Simulation summary

At the r2SCAN+rVV10 level, BiSbS3 (Pnma) shows a density of 5.71 g/cm³, an energy above competing phases of 1 meV/atom and a cohesive energy of 3.28 eV/atom.

At the r2SCAN+U level, Ni9O14 (P-1) shows a density of 5.33 g/cm³ and an energy above competing phases of 63 meV/atom.

At the r2SCAN+rVV10 level, a (100)-oriented ScLa3O surface (Pm-3m) shows a surface energy of 1.05 J/m².

At the r²SCAN level, AgSO4 (C2/c) shows a formation energy of -1.01 eV per atom.

At the r²SCAN level, AcAl4 (Imma) shows a density of 4.95 g/cm³, an energy above competing phases of 109 meV/atom, a cohesive energy of 3.82 eV/atom and a states at Fermi level of 0.37 per eV per atom.

According to HSE, CdBaKPTe (Cmc21) has a calculated band gap of 1.57 eV.

At the r2SCAN+rVV10 level, GaSbO4 (P-421m) shows a formation energy of -1.87 eV per atom.

According to r²SCAN, CdMoTeO6 (P-421m) has a volume of 14.2 Å³ per atom. Measurements on it find a volume of 14.07 Å³/atom (293 K, diffraction).

According to r²SCAN, SrO (P-3m1) has a density of 5.02 g/cm³, an energy above competing phases of 28 meV/atom and a cohesive energy of 5.26 eV/atom. Measurements on SrO (Fm-3m) find a cohesive energy of 5.19 eV per atom. Measurements on SrO (cubic, Fm-3m) find a density of 5.1 g/cm³ (298 K).

At the r²SCAN level, AlLiSiC2 (P21/c) shows a calculated band gap of 2.06 eV.

At the r²SCAN level, CaBaSiO4 (Pnma) shows a bulk modulus of 93 GPa.

According to r²SCAN, a (010)-oriented kyanite-type Al2GeO5 surface has a surface energy of 1.32 J/m².

At the r2SCAN+rVV10 level, LaLi5NaSb3 (R3m) shows a net magnetic moment of 0.00 μB per atom.

At the r²SCAN level, Hg2AuAlS4 (I-42m) shows a density of 6.71 g/cm³ and a cohesive energy of 2.91 eV/atom.

At the r²SCAN level, Ca3TeO6 (Ia-3) shows a volume of 14.0 Å³ per atom.

At the HSE level, beta-Y2Si2O7 (C2/m) shows a calculated least direct gap of 6.60 eV.

At the r²SCAN level, Mn4Co4Ni4GeSi3 (P4mm) shows a bulk modulus of 201 GPa.

At the HSE level, Ti2Mg3O7 (Cmc21) shows a calculated band gap of 4.56 eV.

At the r2SCAN+rVV10 level, Cs6SbTe5O11F7 (P-1) shows a volume of 21.4 Å³ per atom.

According to r²SCAN, MgMo6S8 (P1) (remark: the magnetic order is undecided) has a largest atomic moment of 0.19 μB, a magnetisation of 0.00 T, a size of the spin polarisation at Fermi level of 0.00 % and a lead of parallel spins over the best other order of -1 meV per magnetic atom.

According to r²SCAN, a (20-21)-oriented TaAlN2 surface (P63mc) (remark: may be polar) has a surface energy of 2.14 J/m².

At the r²SCAN level, a (10-13)-oriented Zr6Hf2N surface (P-3m1) shows a surface energy of 1.92 J/m².

According to r²SCAN, InNi4Nd4 (Immm) has a shear modulus of 22 GPa and a Young's modulus of 61 GPa.

According to r2SCAN+rVV10, Mg10ZnO11HF (R-3m) has a net magnetic moment of 0.00 μB per atom.

According to r2SCAN+rVV10, Na2LuBiTe4 (P2/m) has a formation energy of -1.06 eV per atom.

According to r²SCAN, AlRuY2 (Fm-3m) has a bulk modulus of 93 GPa.

At the r²SCAN level, Co2Mn2GeSi (P1) shows a net magnetic moment of 1.43 μB per atom.

According to r2SCAN+rVV10, Ti24CsB24O8N8 (P-6m2) has a density of 4.38 g/cm³, an energy above competing phases of 32 meV/atom, a cohesive energy of 6.84 eV/atom and a states at Fermi level of 0.17 per eV per atom.

At the r²SCAN level, TaTi4C4 (I4/m) shows a formation energy of -0.90 eV per atom.

At the r²SCAN level, a dilute Ru dopant in Ti3P-type Ta3Si shows a heat of solution of Ru on Si's site of 0.28 eV, a heat of solution of Ru on Si's site at saturation of 1.53 eV, a change of volume by one atom of Ru on Si's site of 3.6 Å³ and a binding energy of Ru on Si's site with a vacancy of 0.26 eV.

At the r2SCAN+rVV10 level, AgCs (Pm-3m) shows a volume of 41.0 Å³ per atom.

According to r²SCAN, a (110)-oriented half-Heusler MgLiSb surface has an ionization potential of 4.61 eV.